Computed values

orthorhombic TiCaO3, start: r²SCAN
functional: G₀W₀@r²SCAN
ΔE_g (direct minus fundamental, G0W0 from r²SCAN): 0.00 eV

ordered ZnTe0.5Se0.5(001) surface (I-42d)
functional: r²SCAN+rVV10
surface energy σ: 0.62 J/m2

BeGeP2 (I-42d)
functional: r2SCAN meta-GGA
formation energy of the most stable exchange antisite pair: 1.00 eV

BiGaO3 (Pcca), (010) surface
functional: r2SCAN meta-GGA
r2SCAN molecular adsorption energy of H2: -0.07 eV

In7Te10 (R32), interstitial Mg
functional: the study of a defect (r²SCAN+rVV10, against HSE06's band edges)
E_form (mid-gap Fermi level, growth conditions favoring the defect): 0.46 eV
interstitial formation energy at mid-gap (elemental reference): -1.32 eV

BiIn27P26 (F-43m)
functional: r²SCAN+rVV10
rigidity modulus: 33 GPa
elastic modulus: 85 GPa

Ho3Ge2Si3 (P-62c)
functional: r2SCAN meta-GGA
remark: 4f moments left out
total magnetic moment per atom: 0.00 μ_B/atom

InSbTe (P21/m)
functional: r2SCAN meta-GGA
enthalpy of formation: -0.32 eV/atom

Na2Sb3Te6 (C2/m)
functional: r²SCAN+rVV10
total magnetic moment per atom: 0.00 μ_B/atom

B2 ZnY, spin polarization neglected
functional: r2SCAN meta-GGA
volume: 22.7 A^3/atom
experimental value: ZnY (Pm-3m): volume 22.90 Å³/atom (diffraction)

AlGa7Ag16B8S32(101) surface (I-4)
functional: r2SCAN meta-GGA
surface energy σ: 0.36 J/m2

VFeAs2 (Pbcn), (001) surface
functional: r2SCAN meta-GGA
remark: on (001), O next to V, H to As
E_a(H2O(g) dissociative adsorption, r2SCAN): 0.31 eV
r²SCAN barrier height ΔE‡ for dissociating adsorbed H2O: 0.78 eV
energy of the H2O dissociation transition state with the r2SCAN functional: 0.31 eV

ZnNaRbP2O7 (P21/c)
functional: r2SCAN meta-GGA
density: 3.30 g/cm3
energy relative to the most stable decomposition products: -17 meV/atom
atomization energy per atom: 4.87 eV/atom

Sc5Ge3 (P63/mcm)
functional: DFT (PBEsol)
bulk modulus B_0: 91 GPa

Ni4Sc5Si6 (Immm), carbon at an interstitial site
functional: DFT (PBEsol)
E_b of one added C atom: -1.34 eV
volume change on inserting one C atom: 4.1 Å^3
change in total magnetic moment of the cell on adding one C atom: 0.00 Bohr magnetons

L12 TiZn3 (Pm-3m), (111) surface
functional: the study of adsorption in HSE06+D4 (starting from r²SCAN's structures)
hydrogen adsorption energy E_ads at the HSE06-D4 level: -0.48 eV